PET-OMat-S (machine-learned potential) gives Sc2LuAlO6 (P-6m2) (+1.5% uniaxial strain along [0001]) a V/N of 12.3 Å³ per atom.
DFT (r2SCAN) gives wurtzite HgSe (P63mc) a melting temperature Tm of 881.5 K. In experiments on HgSe (zinc blende, F-43m), the melting point is 800 °C, or 1073 K.
DFT (PBEsol) gives the Fe-Mn-Cd-Pb compound FeMnCdPb (P4mm) (external pressure of 6 GPa) a relative volume change of -6.218 %.
DFT (PBEsol) gives Cd2Zn3S3Se2 (R3m) a lattice parameter a of 3.994 Å, a cell parameter along the c axis of 49.33 Å, a mass density of 4.935 g/cm³ and a ⟨dNN⟩ of 2.409 Å.
DFT (PBEsol) predicts that the cerium titanium gallium antimonide CeTi2Ga2Sb (P4mm) has a net magnetic moment μ of 0.13 μB per atom.
PBE+D3(BJ) gives TiSTe (P-3m1) a mass density of 5.166 g/cm³, a ⟨dNN⟩ of 2.533 Å, a lattice parameter a of 3.481 Å, a cell parameter along the c axis of 12.71 Å and a mean distance between the titanium site and the 6 closest atoms of 2.603 Å.
DFT (PBEsol) predicts that ScZnAlO4 (R3m) (-3.6% biaxial strain in the (0001) plane) has an electron effective mass of 0.43 m0.
PET-OMat-S (machine-learned potential) gives ordered Ge1.5Sn1.5N4 (C2) (remark: without LO-TO splitting) a maximum zone-center phonon frequency (no LO-TO splitting) of 784 cm-1.
DFT-LDA gives the Ni-Al compound NiAl2 (Fm-3m) a V/N of 14.5 Å³ per atom.
GW (G0W0 from PBE) gives ordered In0.5Ga0.5N (P3m1) ((0001) biaxial strain, ε = +1.5%) a theoretical energy gap of 1.08 eV. Experiment gives In0.5Ga0.5N (alloy, wurtzite, P63mc) a band gap of 1.75 eV (film, 295 K, optical absorption).
DFT (PBEsol) gives MnWO4 (Cmmm) (no spin) a V/N of 9.9 Å³ per atom. In the lab, MnWO4 (P2/c) shows a volume of 11.58 Å³/atom (diffraction).
PET-MAD-S 1.6 (machine-learned potential) predicts that In4GaAs5 (R3m) (at 4 GPa) has a V/N of 25.7 Å³ per atom.
MACE-MPA-0 (machine-learned potential) gives the magnesium cadmium zinc selenide MgCd2Zn2Se5 (C2/m) a V/N of 21.4 Å³ per atom.
DFT (r2SCAN) gives SrCaGaTaO6 (I-4) (+3.6% biaxial strain in the (001) plane, other dimensions held) an electron effective mass of 0.71 m0.
DFT (PBE) predicts that the Mo-Pb compound MoPb2 (P6222) has a V/N of 22.7 Å³ per atom.
DFT (PBE) gives the Co-Ni-Ag-Al compound Co2NiAgAl4 (Pmmm) a theoretical energy gap of 0.00 eV.